Computed values

Heusler MnCo2Si, -1% biaxial strain in the (001) plane; DFT (PBEsol); cell volume per atom: 11 Å^3/atom; vs measured: unstrained MnCo2Si (Fm-3m): volume 11.09 Å³/atom (diffraction)
Na2CdGeSeS3 (space group #8); DFT (PBEsol); cell volume per atom: 22 Å^3/atom
zirconium sulfide (ZrS3) (space group #11), +2% uniaxial strain along [100]; GFN1-xTB (tight binding) (remark: doubtful: it relaxed to a cell whose proportions differ from the given one's by over 8%); cell volume per atom: 19 Å^3/atom
ordered LaYTe0.5Se1.5At2 (space group #8); rev-vdW-DF2; cell volume per atom: 39 Å^3/atom